Simulation summary

* CsIO3 (R3m, rhombohedral): PBEsol volume per atom 19.7 Å³ per atom; vs experiment: volume = 20.37 Å³/atom (296 K, diffraction)
* BaSr3Ni4Si4 (I4mm, tetragonal), at 4 GPa: PET-MAD-S 1.6 (machine-learned potential) volume per atom 20.1 Å³ per atom